Calculated properties

According to PW91, a (10$\bar{1}$0)-oriented slab of ZrGe (~10 Å thick, outermost Ge replaced by Al) has a theoretical E$_g$ of 0.00 eV. According to WC, Al6PAs5 in Pm has a theoretical E$_g$ of 1.36 eV. At the r²SCAN level, AlGaInYN$_4$ in Cm, #8 shows a theoretical E$_g$ of 1.60 eV. At the WC level, In2AlGaP2As2 in Fmm2 shows a theoretical E$_g$ of 0.64 eV. According to GGA-PBEsol, a (100)-oriented slab of CuAu$_2$Pt$_3$ (about 9 Å thick, orientation given in the ordered crystal's axes, with silver in place of the outermost gold) has a theoretical E$_g$ of 0.00 eV. At the LDA level, an In$_3$Lu$_2$N$_5$(010) slab in Immm, #71 (9.5 Å slab) shows a theoretical E$_g$ of 0.19 eV. At the LDA level, Au$_2$Pd in I4/mmm, #139 shows a theoretical E$_g$ of 0.00 eV. According to HSE06@PBE, PbCa$_2$O$_4$ in Pbam, #55 has a theoretical E$_g$ of 2.72 eV. In the lab, it shows a band gap of 2.94 eV (orthorhombic, powder). At the HSE06 level, a 2D form of GeSb$_2$Se$_4$ in R3m, #160 (1 layer thick) shows a theoretical E$_g$ of 0.30 eV. At the HSE06@PBE level, NbTaK$_2$O$_6$ in P4/mmm, #123 shows a theoretical E$_g$ of 3.59 eV. As measured, KTa0.5Nb0.5O3 (alloy) has a band gap of 3.6 eV. At the LDA level, a C$_4$Si(10$\bar{1}$1) slab in R$\bar{3}$m, #166 (7.1 Å slab) shows a theoretical E$_g$ of 0.00 eV. At the HSE06+D3(BJ) level, ordered Al$_{0.5}$In$_{0.5}$N in P3m1, #156 shows a theoretical E$_g$ of 1.97 eV. Measurements on Al0.5In0.5N (alloy, wurtzite, P63mc) find an optical gap of 2.56 eV (film, sputtered on sapphire, degenerate n-type 10^20-10^21 cm-3, Burstein-Moss shifted). At the GGA-PBE level, a ZnSeO$_4$(001) slab in P2/c, #13 (9.6 Å slab) (remark: doubtful: the cells may differ in a second way, such as a distortion that only some of them made, so their differences needn't come from the stated change) shows a theoretical E$_g$ of 2.74 eV. According to GGA-PBEsol, TiN in P6$_3$/mmc, #194 has a theoretical E$_g$ of 0.00 eV. In the lab, TiN (rock-salt (B1), Fm-3m) shows a band gap of 0 eV (a metal, no gap). According to PBE0@PBE, a BAlN$_2$(100) slab in Pmn2$_1$, #31 (4.2 Å slab) has a theoretical E$_g$ of 4.25 eV. At the HSE06 level, Ge$_2$BiSbTe$_5$ in Cm, #8 shows a theoretical E$_g$ of 0.21 eV. At the GLLB-SC level, a (0001) film of SrCd2P2 (about 15 Å thick (on the ordered crystal's own axes), with Pb for the outermost Cd) shows a theoretical E$_g$ of 1.16 eV. According to LDA, the (010) surface of orthorhombic CsPbBr3 in Pnma (6.8 Å film) has a theoretical E$_g$ of 3.38 eV. According to HSE06@PBE, a 2D form of rhombohedral WS$_2$ (3-layer) has a theoretical E$_g$ of 1.76 eV. When WS2 (R3m) is measured, the band gap is 2.56 eV (film, 1 layer, UPS and inverse photoemission). At the GGA-PBE level, a (001) film of In (about 13 Å thick, with Pd for the outermost In) shows a theoretical E$_g$ of 0.00 eV. At the revPBE level, the (010) surface of Mg2CdO3 in Immm (9.0 Å film) shows a theoretical E$_g$ of 1.86 eV. According to B3LYP, Ga2Te2Se in Cc has a theoretical E$_g$ of 2.12 eV. Experimentally, Ga2Te2Se (defect zincblende with ordered vacancy planes, F-43m) has a band gap of 1.22 eV (optical transmission and reflectance). At the PBE+D3(BJ) level, the (100) surface of GeSiO4 in P21 (13.2 Å film) shows a theoretical E$_g$ of 1.03 eV. According to HSE06@PBE, MgCaF$_4$ in P4/mmm, #123 has a theoretical E$_g$ of 8.55 eV. At the HSE06 level, TiSiN2O in Cc shows a theoretical E$_g$ of 3.80 eV. According to HSE06@PBE, a GaInPAs(010) slab in Cm, #8 (6.2 Å slab) has a theoretical E$_g$ of 1.60 eV. At the GGA-PBE level, the (001) surface of MnP-type PdGe in Pnma (9.5 Å film) shows a theoretical E$_g$ of 0.00 eV. According to PBEsol0, ordered Hf$_{0.25}$Ti$_{0.75}$O$_2$ in Immm, #71 has a theoretical E$_g$ of 4.28 eV. According to r²SCAN, the (001) surface of CsI in Fm-3m (15.3 Å film) has a theoretical E$_g$ of 4.62 eV. Experiment gives bulk CsI (Pm-3m) a band gap of 6.37 eV. At the LDA level, YAgPb in P-62m shows a theoretical E$_g$ of 0.00 eV. According to HSE06@PBE, BiPdCs$_2$As in Amm2, #38 has a theoretical E$_g$ of 1.04 eV. According to GGA-PBEsol, the (010) surface of WIrO4 in Cmmm (13.4 Å film) has a theoretical E$_g$ of 0.00 eV.